{"compound": "Ge6Pa4Re7", "space_group": "Im-3m, #229", "system": "(111) surface", "method": "RPBE", "adsorption energy of intact N2 (RPBE) [eV]": -1.12}
{"compound": "FeGdMg11O36Si11", "space_group": "P1, #1", "method": "r²SCAN", "E_f [eV per atom]": -2.77}
{"compound": "Y4C4Te", "space_group": "P-1", "system": "(11-1) surface", "method": "r2SCAN+rVV10", "vacuum work function [eV]": 2.73}
{"compound": "NaSbSr", "space_group": "P-62m, #189", "method": "the study of doping limits (r2SCAN, against HSE06's band edges)", "depth of the n-type pinning level below the bottom of the conduction band [eV]": -0.40}
{"compound": "PS3Sb", "space_group": "P21/c, #14", "method": "r2SCAN+rVV10", "rigidity modulus [GPa]": 14, "Young modulus [GPa]": 33}
{"compound": "Ni3CuZn4", "space_group": "Pmm2", "method": "r²SCAN", "E_f [eV per atom]": -0.20}
{"compound": "Al2Cl8Ga2HgS16Zn13", "space_group": "P-4, #81", "method": "r2SCAN+rVV10", "incompressibility [GPa]": 35}
{"compound": "Li2Ca2MgSiN4", "space_group": "C2/m", "method": "r²SCAN", "theoretical density [g/cm3]": 2.93, "atomization energy per atom [eV per atom]": 4.34}
{"compound": "Li2MgGeTe4", "space_group": "I-42m", "method": "r2SCAN+rVV10", "remark": "with most of the surface rearranged", "area-averaged γ of the equilibrium crystal shape (ECS) [J/m²]": 0.41, "percentage of total facet area from the dominant form in the equilibrium morphology [%]": 69, "flatness of the crystal's equilibrium form": 1.01, "elongation of the equilibrium crystal habit": 1, "sphericity of the Wulff shape": 0.92, "E_f of a 5 nm nanoparticle [eV per atom]": -0.594}
{"compound": "S4Tl4Zr", "space_group": "P-421c, #114", "system": "carriers: holes", "method": "HSE06 with spin-orbit coupling where it matters, at 300 K", "HSE06 hole DOS mass [m₀]": 2.69}
{"compound": "GePt3", "space_group": "I4/mcm, #140", "method": "r²SCAN", "calculated energy band gap [eV]": 0.00}
{"compound": "C16Hf15Re", "space_group": "Im-3m, #229", "method": "r²SCAN", "magnetic moment per atom [μ_B/atom]": 0.00}
{"compound": "Al2GaN3", "space_group": "Cmc21, #36", "method": "r2SCAN+rVV10", "magnetic moment per atom [μ_B/atom]": 0.00}
{"compound": "N8Zr7", "space_group": "P-3m1, #164", "method": "r²SCAN", "volume [Å³/atom]": 12.8}
{"compound": "CdMg2S4Zn", "space_group": "Pmn21, #31", "method": "r²SCAN", "rigidity modulus [GPa]": 22, "Young modulus [GPa]": 60}
{"compound": "Al2AsGa3O10", "space_group": "R-3, #148", "method": "r2SCAN+rVV10", "calculated energy band gap [eV]": 2.65}
{"compound": "Gd3ScO6", "space_group": "Cmc21", "method": "r²SCAN", "volume [Å³/atom]": 14.1}
{"compound": "BInPd6Sn", "space_group": "F-43m, #216", "system": "(111) surface, slab: large", "method": "the study of adsorption in BEEF-vdW (on RPBE's structures)", "BEEF-vdW error estimate for E_ads(H) [eV]": 0.12, "BEEF-vdW error estimate for E_ads(S) [eV]": 0.26, "σ_BEEF-vdW(ΔE_ads(H) − ΔE_ads(S)) [eV]": 0.18}
{"compound": "CaGaGeN3", "space_group": "Cc", "system": "(010) surface", "method": "r²SCAN", "E_vac − E_VBM [eV]": 4.97}
{"compound": "Ag8F48MoV7", "space_group": "C2/m, #12", "method": "r²SCAN", "E_f [eV per atom]": -2.52}
{"compound": "HfMgN2", "space_group": "P3m1, #156", "system": "(01-13) surface", "method": "r²SCAN", "remark": "may be polar", "E_surf [J/m²]": 1.91}
{"compound": "AgCuNb", "space_group": "P-6m2, #187", "method": "r²SCAN", "magnetic moment per atom [μ_B/atom]": 0.00}
{"compound": "OTeTh", "space_group": "P4/nmm, #129", "method": "HSE", "calculated energy band gap [eV]": 0.89, "experimental value": "optical gap 1.45 eV (at an unstated temperature, by optical absorption, on a single crystal)"}
{"compound": "RbAgIn2O4", "space_group": "P-6m2", "method": "HSE", "calculated energy band gap [eV]": 2.19}
{"compound": "Nb6O", "space_group": "Fddd, #70", "system": "(101) surface", "method": "GGA-PBEsol", "E_surf [J/m²]": 2.53}
{"compound": "BaFeN2", "space_group": "Cmce, #64", "method": "r²SCAN", "E_f [eV per atom]": -0.58}
{"compound": "BeCdTe4Zn2", "space_group": "I-42m, #121", "system": "(102) surface, slab: large", "method": "the study of adsorption in HSE06+D4 (starting from r2SCAN+rVV10's structures)", "HSE06-D4 adsorption energy of CO [eV]": -0.83}
{"compound": "Mo3N6Sc", "space_group": "P6322, #182", "system": "(11-25) surface", "method": "r²SCAN", "E_surf [J/m²]": 0.91}
{"compound": "wurtzite-derived Zn2SbN3", "space_group": "Cmc21", "method": "r²SCAN", "rigidity modulus [GPa]": 70, "Young modulus [GPa]": 181}
{"compound": "CuN3Ti2", "space_group": "R-3m, #166", "method": "r²SCAN", "theoretical density [g/cm3]": 5.16, "atomization energy per atom [eV per atom]": 5.86}
{"compound": "TiPt5Si", "space_group": "P4/mmm", "system": "(112) surface", "method": "LDA", "vacuum work function [eV]": 5.64}
{"compound": "Co16Fe10Ga13NbNi8", "space_group": "Pmm2, #25", "system": "(001) surface", "method": "r²SCAN", "remark": "on the NbNi4Ga3 side of (001), next to Nb and Ni", "r²SCAN co-adsorption energy of adjacent NH3 fragments [eV]": -1.52}